Simulation summary

r2SCAN predicts that CaPtSi in #62 has a lattice constant a of 7.142 Å, a lattice constant b of 4.361 Å, a lattice constant c of 7.174 Å, a density of 7.824 g/cm³, a mean distance to the nearest neighbour of 2.655 Å and a shortest distance between two atoms of 2.495 Å. Experimentally, it has a = 7.115, b = 4.336, c = 7.232 Å (single crystal, single-crystal diffraction, on the paper's own axes).

r2SCAN predicts that V2CGe in P63/mmc has a volume of 11.7 Å³/atom.

r2SCAN predicts that the (010) face of ScCr₂Te₄ in #12 (9.9 Å film) has a theoretical band gap of 0.00 eV.

HSE06 predicts that Ba₄Hg₂AsP₃ in #8 has a mean distance from As to its 2 nearest neighbours of 2.963 Å and a mean distance from P to its 2 nearest neighbours of 2.740 Å.

LDA predicts that substitutional iodine on the tellurium site in Sc₆CrTe₂ in #189 (1 in 6) has a density of states within about 0.4 eV of the Fermi level of 0.847 states/eV per atom.

PBEsol predicts that a neutral magnesium monovacancy (next to 4 Ca and 8 Mg) in CaMg₅La₂ in #12 (32-atom cell, from the pure elements) has a formation energy of 1.41 eV.

PET-OMat-S+D3(BJ) (machine-learned potential) predicts that CaBiBS₄ in #12 has a lowest optical phonon at the zone centre (negative if imaginary) of 27.07 cm⁻¹.

PBEsol predicts that BeZn3S4 in I-42m has an electron effective mass of 0.22 m_e.